Compound & Space group & Case & Functional & V/N [Å³ per atom] & experiment \\
\hline
S2 Se1 Te1 W2 & Pmn2$_{1}$ & - & r2SCAN & 21 & - \\
lithium chromium manganese phosphide Li$_{3}$CrMnP$_{2}$ & Pmm2 & - & r2SCAN & 14 & - \\
RbCo2O4 & Cc & - & r2SCAN+U & 17 & - \\
iron chromium oxide Fe$_{3}$Cr$_{2}$O$_{6}$ & P-1 & - & r2SCAN+U & 10 & - \\
cubic ZnIn2S4 & Fd-3m & - & r2SCANh & 21 & volume = 21.21 Å³/atom (diffraction) \\
lithium manganese oxide LiMnO$_{2}$ & P2$_{1}$/c & - & r2SCAN & 9 & LiMnO2 (Pmmn): volume = 9.23 Å³/atom (diffraction) \\
Eu2C6HS & P3m1 & - & r2SCAN & 13 & - \\
Hf3Zr2PtSb3 & P63/mcm & - & r2SCAN+rVV10 & 21 & - \\
cesium sodium tantalum sulfide CsNa$_{2}$TaS$_{4}$ & I-42m & - & r2SCAN & 30 & - \\
barium silver beryllium sulfide Ba$_{2}$Ag$_{2}$BeS$_{4}$ & Fddd & - & r2SCAN+rVV10 & 23 & - \\
A15 V$_{3}$Co & - & - & r2SCAN & 12 & - \\
calcium vanadium oxide Ca$_{2}$VO$_{4}$ & P-1 & - & r2SCAN+U & 12 & - \\
LaNiI & P-3m1 & - & r2SCAN+rVV10 & 29 & - \\
vanadium rhenium boride VRe$_{5}$B$_{3}$ & C222 & spin-unpolarized & r2SCAN & 11 & - \\
Na4HgAs2 & P63/mmc & - & r2SCAN+rVV10 & 28 & - \\
C14 Laves phase Mg$_{2}$Cu$_{3}$Si & - & - & PBE & 14 & - \\
Br1 Cl2 I1 Pd2 & Pc & - & r2SCAN & 27 & - \\
cesium gold iodide CsAuI$_{3}$ & C2/m & - & HSEsol & 43 & CsAuI3 (I4/mmm): volume = 41.49 Å³/atom (297 K, diffraction) \\
LiMgZrRh intermetallic & F-43m & - & r2SCAN & 17 & - \\
chalcopyrite LiInTe$_{2}$ & I-42d & - & r2SCAN & 33 & - \\
KNi3As2 & C2/m & - & r2SCAN & 18 & - \\
potassium silver gold selenide KAgAu$_{2}$Se$_{2}$ & C2/c & - & HSE06 & 31 & - \\
scandium beryllium silicide ScBeSi$_{2}$ & P4/nmm & - & PBE & 15 & - \\
Ba1 O6 Pb2 Te1 & C2/m & - & r2SCANh & 16 & - \\
manganese boride Mn$_{2}$B & P4/mmm & - & r2SCAN & 12 & Mn2B (I4/mcm): volume = 9.29 Å³/atom (diffraction) \\
Cs2 Mg1 S4 Si1 & C2 & - & PBE & 33 & - \\
Na3NiO3 & Cc & - & r2SCAN & 14 & - \\
Bi1 Nd1 O1 Se2 & P4/nmm & - & optB86b-vdW & 24 & - \\
Co3FeS8 & R-3 & - & r2SCAN & 15 & - \\
Mn$_{3}$Ni$_{8}$Cu$_{2}$Ga$_{3}$ intermetallic & P4/mmm & - & r2SCAN & 12 & - \\
B1 Ba1 F3 O1 & Ama2 & - & r2SCAN & 13 & B1 Ba1 F3 O1 (Pnma): volume = 14.17 Å³/atom (diffraction) \\
GeTe2 & Ibam & - & r2SCAN+rVV10 & 35 & - \\